Calculated properties

formula	symmetry	case	lab value	method	theoretical energy gap [eV]
cubic perovskite cesium magnesium fluoride	-	-	-	PBEsol	6.87
alpha-GeTe	R3m	+2% biaxial strain in the (0001) plane, other dimensions held	unstrained GeTe (distorted rock salt, R3m): band gap = 0.6 eV	HSE03	0.72
orthorhombic CdZnGeO4	Pmc2_1	at p = 4 GPa	-	HSE06@PBE	2.52
rhombohedral ordered Sn0.5Ge0.5Se0.5Te0.5	R3m	-	-	HSE06@PBE	0.65
HfGeO4	I41/a	+0.75% uniaxial strain along [110]	-	PBEsol	3.95
B2 NiMn	Pm-3m	at 8 GPa	NiMn (L1_0, P4/mmm) at ambient pressure: band gap = 0 eV (a metal, no gap)	revPBE	0.00
wurtzite beryllium oxide	-	-	band gap = 10.59 eV (ground-state structure, not zinc-blende)	HSE06	9.35
Hf2ZrSe6	P-3m1	-	-	optB88-vdW	0.24